First-principles data

Within HSE06 hybrid DFT, cubic STO is found to have a calculated lowest direct band-gap energy E_dir of 3.686 eV. Measurements on it find a smallest direct gap of 3.75 eV (cubic perovskite, Γ-Γ).
GeSi4 (R3m) (+1.12% shear strain between [11-20] and [1-100]) was studied in DFT (PBEsol), where its calculated lowest direct band-gap energy E_dir equals 1.168 eV.
defect chalcopyrite zinc thiogallate was studied in DFT-LDA, where its calculated lowest direct band-gap energy E_dir equals 2.202 eV.
Within GW (G0W0 from PBEsol), NaCl-type calcium selenide is found to have a calculated lowest direct band-gap energy E_dir of 4.498 eV. In experiments on it, the smallest direct gap is 4.9 eV (at an unstated temperature).
Hg3CdMg2O6 (R3) (+2% biaxial strain in the (0001) plane, other dimensions held) was studied in HSE06+D3(BJ), where its calculated lowest direct band-gap energy E_dir equals 0.675 eV.
Within DFT (PBEsol), a sheet of Zr2S3Se is found to have a calculated lowest direct band-gap energy E_dir of 0.669 eV.
Ge5Si3 (P3m1) was studied in HSE06 hybrid DFT, where its calculated lowest direct band-gap energy E_dir equals 0.966 eV.
Within DFT (PBE), TiSnSr2O6 (Fm-3m) (at 10 GPa) is found to have a calculated lowest direct band-gap energy E_dir of 3.321 eV.